Calculated properties

Ir3Pd intermetallic (#59) by AM05 → density of states within about 0.2 eV of the Fermi energy 1.510 states/eV per atom
D019 Fe3Ga, +2% uniaxial strain along [0001], other dimensions held by LDA → density of states within about 0.2 eV of the Fermi energy 0.851 states/eV per atom, spin polarisation near the Fermi level 19.10 %, maximum spin magnetic moment on a single atom 2.048 Bohr magnetons, strain-induced change in total energy 4.488 meV/atom, tension-positive uniaxial stress 6.859 GPa [lab value: unstrained Fe3Ga (Fm-3m): ordered moment 2.5 μB (for Fe)]
BaAu3Cu2 intermetallic (#191), on the lattice of BaPt3Cu2 by r2SCAN → density of states within about 0.2 eV of the Fermi energy 0.403 states/eV per atom, polycrystalline shear modulus in the Voigt-Reuss-Hill approximation 42.10 GPa, E_VRH 115.5 GPa, elastic stiffness coefficient c11 196.7 GPa, elastic stiffness coefficient c12 121.5 GPa, elastic stiffness coefficient c13 122.2 GPa
nickel copper sulfide NiCu4S5 (#82) by r2SCAN → density of states within about 0.2 eV of the Fermi energy 0.803 states/eV per atom
Cu3SbSe4 (I-42m), -2.25% biaxial strain in the (110) plane by r2SCAN → density of states within about 0.2 eV of the Fermi energy 0.261 states/eV per atom, strain-induced change in total energy 7.670 meV/atom, average in-plane stress (σxx + σyy)/2 (tensile > 0) -2.314 GPa
NiPtBi3 (P21/m), +1.5% uniaxial strain along [001], other dimensions held by PBEsol → density of states within about 0.2 eV of the Fermi energy 0.504 states/eV per atom, strain-induced change in total energy 1.566 meV/atom, tension-positive uniaxial stress 1.505 GPa
B2 RhAl (#221), -1% biaxial strain in the (110) plane by HSEsol → density of states within about 0.2 eV of the Fermi energy 0.167 states/eV per atom, mean carrier speed at the Fermi energy 8.360 10⁵ m/s
Ge2Sn3C3 (#6), +1.5% uniaxial strain along [100] by TASK → density of states within about 0.2 eV of the Fermi energy 0.033 states/eV per atom
PdAu3Sb6 (P3m1) by r2SCAN-L → density of states within about 0.2 eV of the Fermi energy 0.561 states/eV per atom
VMoNi8 intermetallic (#83), +1.6% uniaxial strain along [100], other dimensions held by HSE06 → density of states within about 0.2 eV of the Fermi energy 0.570 states/eV per atom, strain-induced change in total energy 2.677 meV/atom, tension-positive uniaxial stress 4.965 GPa
AgAuBi8 (C222) by MS2 (remark: doubtful) → density of states within about 0.2 eV of the Fermi energy 0.396 states/eV per atom
SrAlB2O6 (#148), on the lattice of SrInB2O6 by AM05 → density of states within about 0.2 eV of the Fermi energy 0.607 states/eV per atom